With r²SCAN+U, we obtain for rhombohedral AlCrV₂O₆ (aluminum chromium vanadium oxide) (space group No. 146) a spontaneous magnetization of 0.12 T. With r²SCAN+rVV10, we obtain for monoclinic SrOs₂O₈ (strontium osmium oxide) (space group No. 12) a spontaneous magnetization of 0.13 T and a spin polarization P at the Fermi energy of 100 %. Calculations on Y3Fe8Ni (space group R-3m) with r2SCAN meta-GGA yield a spontaneous magnetization of 1.15 T and a spin polarization P at the Fermi energy of -35 %. With r2SCAN meta-GGA, we obtain for Co5PtAl6 (space group Cmmm) a spontaneous magnetization of 0.011 T and a spin polarization P at the Fermi energy of 4 %. With r²SCAN+U, we obtain for monoclinic Gd₂NiPtO₆ (gadolinium nickel platinum oxide) (space group No. 14) a spontaneous magnetization of 0.20 T. Calculations on Fe2PdPt3 (space group Fddd) with r2SCAN meta-GGA yield a spontaneous magnetization of 1.06 T and a spin polarization P at the Fermi energy of -37 %. With r²SCAN+rVV10, we obtain for CaEu2AsBr3 (space group P4/mmm) a spontaneous magnetization of 0.75 T and a spin polarization P at the Fermi energy of 100 %. With r2SCAN meta-GGA, we obtain for Mg2Mn3TiS8 (space group C2/m) a spontaneous magnetization of 0.15 T and a spin polarization P at the Fermi energy of 15 %. With r²SCAN+U, we obtain for monoclinic Ba₄Sr₂La₂Co₄O₁₅ (space group No. 9) a spontaneous magnetization of 0.23 T. With r2SCAN meta-GGA, we obtain for rhombohedral Y-Fe compound YFe₃ (space group No. 166) a spontaneous magnetization of 1.20 T and a spin polarization P at the Fermi energy of -47 %. In the lab, it shows a net moment of 1.22 μB/atom (at a low temperature). With r2SCAN meta-GGA, we obtain for YZr (space group Pmmn) a spontaneous magnetization of 0.037 T and a spin polarization P at the Fermi energy of 5 %. With r2SCAN meta-GGA, we obtain for La2Ge (space group Pnma) a spontaneous magnetization of 0.079 T and a spin polarization P at the Fermi energy of 22 %. Calculations on orthorhombic Y-Fe-In compound Y₆Fe₂In (space group No. 71) with r2SCAN meta-GGA yield a spontaneous magnetization of 0.099 T and a spin polarization P at the Fermi energy of -21 %. With r2SCAN meta-GGA, we obtain for tetragonal CrPt₅P (chromium platinum phosphide) (space group No. 123) a spontaneous magnetization of 0.38 T and a spin polarization P at the Fermi energy of 76 %. Calculations on monoclinic Na₂Mn₂RhO₆ (sodium manganese rhodium oxide) (space group No. 12) with r²SCAN+U yield a spontaneous magnetization of 0.65 T and a spin polarization P at the Fermi energy of 100 %. Calculations on monoclinic TlCuRhCl₆ (thallium copper rhodium chloride) (space group No. 5) with r²SCAN+rVV10 yield a spontaneous magnetization of 0.051 T. Calculations on monoclinic Ba₃ScAl₂O₈ (barium scandium aluminum oxide) (space group No. 12) with r2SCAN meta-GGA yield a spontaneous magnetization of 0.055 T. Calculations on monoclinic UNp₂TaN₄ (uranium neptunium tantalum nitride) (space group No. 10) with r2SCAN meta-GGA yield a spontaneous magnetization of 0.65 T and a spin polarization P at the Fermi energy of 11 %. Calculations on cubic CuMn₄AlSe₈ (copper manganese aluminum selenide) (space group No. 216) with r2SCAN meta-GGA yield a spontaneous magnetization of 0.63 T and a spin polarization P at the Fermi energy of 100 %. Calculations on TaNb5Te12 (space group C2/m) with r²SCAN+rVV10 yield a spontaneous magnetization of 0.001 T and a spin polarization P at the Fermi energy of 2 %. With r2SCAN meta-GGA, we obtain for tetragonal Co-Ni compound Co₃Ni₄ (space group No. 139) a spontaneous magnetization of 1.30 T and a spin polarization P at the Fermi energy of -68 %. Calculations on Hf6MnPt2 (space group Amm2) with r2SCAN meta-GGA yield a spontaneous magnetization of 0.004 T and a spin polarization P at the Fermi energy of -7 %. With r2SCAN meta-GGA, we obtain for KPuO2(NO3)3 (space group C2/c) a spontaneous magnetization of 0.10 T. Calculations on orthorhombic K₂Cu₂Br₅ (potassium copper bromide) (space group No. 46) with r²SCAN+rVV10 yield a spontaneous magnetization of 0.026 T and a spin polarization P at the Fermi energy of -83 %.